Computed values

| Crystal | Space group | System | expt. | Method | Remark | Result |
|---|---|---|---|---|---|---|
| Cu2AgIn | F-43m | on the lattice of Li2AgIn | - | PET-OMat-S (machine-learned potential) | without LO-TO splitting | top zone-centre optical mode 124 cm-1 |
| hexagonal Zr₂PbO₃ | P-6m2 | - | - | r²SCAN | - | D(E) averaged from about 0.2 eV below to about 0.2 eV above E_F 0.541 states/eV per atom |
| hexagonal Lu₂GaAlO₆ | P-6m2 | - | - | LDA | - | electron effective mass m* 0.42 m₀ |
| hexagonal HfSiC₂ | P6₃mc | - | - | PET-OMAD-S (machine-learned potential) | - | elastic stiffness constant C44 33.59 GPa; Poisson's ratio (Hill) 0.349; v_L (polycrystal) 5.762 km s⁻¹; transverse acoustic velocity v_T in polycrystalline form 2.776 km s⁻¹; Debye temperature derived from elastic moduli 394.6 K |
| Ga2In2PSb3 | R3m | - | - | LAK | doubtful: it includes the strain energy of another functional's geometry | E_form -0.21 eV/atom |
| trigonal ordered Hg₀.₅Zn₀.₅Se | P3m1 | (0001) in-plane biaxial strain of -1% | - | PET-MAD-S 1.6 (machine-learned potential) | - | strain energy per atom 1.510 meV/atom; average in-plane stress (σ_xx + σ_yy)/2 (tensile > 0) -0.936 GPa |
| cubic FeNi | Pm-3m | - | - | LDA | doubtful: it includes the strain energy of another functional's geometry | E_form 0.15 eV/atom |
| GaInO3 | R3c | - | GaInO3 (β-Ga2O3 type, C2/m): band gap = 3.3 eV (approximate) | PBE | - | theoretical band gap E_g 1.78 eV |
| elpasolite K₂LiScF₆ | - | pressure: 6 GPa | - | LDA | doubtful | directional harmonic mean hole mass ⟨1/m_h*⟩⁻¹ 2.512 m₀ |
| tetragonal Ca₂CoSi₂O₇ | P-42₁m | treated as non-magnetic | Ca2CoSi2O7 (P-421m): a = 7.842, c = 5.025 Å (diffraction) | PBE | - | unit-cell parameter a 7.963 Å; c-axis length 4.981 Å; crystallographic density D_x 3.231 g/cc; nearest-neighbor distance averaged over all atoms 1.788 Å |
| monoclinic Ga₂Al₂P₃As | Pm | (100) in-plane biaxial strain of +2.4% | - | PBEsol | - | directional harmonic mean hole mass ⟨1/m_h*⟩⁻¹ 0.236 m₀; strain energy per atom 12.98 meV/atom; average in-plane stress (σ_xx + σ_yy)/2 (tensile > 0) 4.073 GPa |
| monoclinic InGa₂AlSb₄ | Pm | - | - | LDA | - | softest optical mode frequency at q = 0 (negative if unstable) 42.05 cm-1 |